Simulation summary

r2SCAN+rVV10 gives W2MoZn3Al6 (No. 11) a formation energy per atom of -0.18 eV atom⁻¹.
r2SCAN gives interstitial H in Ti4NbN5 (I4/m) a change in total magnetic moment of the cell on adding one H atom of 0.00 μ_B.
r2SCAN gives PdSi9 (No. 119) a volume per atom of 19.5 Å^3/atom.
r2SCAN predicts that Ta2MnCo5B2 (No. 127) has a shear modulus of 149 GPa and an elastic modulus of 374 GPa.
r2SCAN+rVV10 gives AgBeGaTe3 (Cm) a bulk modulus of 53 GPa.
r2SCAN+U gives Ti5GeO12 (No. 119) a formation energy per atom of -3.05 eV atom⁻¹.
r2SCAN gives Ni8Ge7Si (No. 6) a shear modulus of 74 GPa and an elastic modulus of 191 GPa.
HSE06 gives BaSrTa2O4N2 (No. 36) a calculated electronic band gap of 1.77 eV. In the lab, BaSrTa2O4N2 (alloy, Pm-3m) shows a band gap of 1.95 eV (diffuse reflectance).